Within optB88-vdW, tetragonal silver gallium sulfide is found to have a volume of 22.3 A^3/atom. Experimentally, AgGaS2 (I-42d) has a volume of 21.30 Å³/atom (diffraction).
Within HISS, Ga2AsSb (P3m1) (+2.4% [11-20] uniaxial strain) is found to have a volume of 25.7 A^3/atom.
Sr3Hg2Mg2P4 (P-3m1) was studied in LDA, where its volume equals 23.3 A^3/atom.
Ru2WNbTa2 (Cmmm) (pressurized to 15 GPa) was studied in PBEsol, where its volume equals 15.0 A^3/atom.
ZnCdSSe (Cm) (at 0.5 GPa) was studied in PET-OMat-S+D3(BJ) (machine-learned potential), where its volume equals 23.7 A^3/atom.
InScSr (P4/nmm) was studied in r2SCAN, where its volume equals 32.4 A^3/atom.
Within PBEsol, PbBe2S3 (P-3m1) is found to have a volume of 15.9 A^3/atom.
Within LDA, SrSiO3 (Pm-3m) is found to have a volume of 9.6 A^3/atom. In experiments on SrSiO3 (C2/c), the volume is 14.87 Å³/atom (293 K, diffraction).
Within PBEsol, MgCdSi2P4 (I-4) is found to have a volume of 20.8 A^3/atom.
La2CaSe3 (P-3m1) was studied in HSE06, where its volume equals 27.6 A^3/atom.
Within vdW-DF3-opt2, GaZnRbBr6 (P312) is found to have a volume of 32.3 A^3/atom.
Within r2SCAN, InGa2AlAs4 (Pmm2) (+2.4% biaxial strain in the (100) plane) is found to have a volume of 25.0 A^3/atom.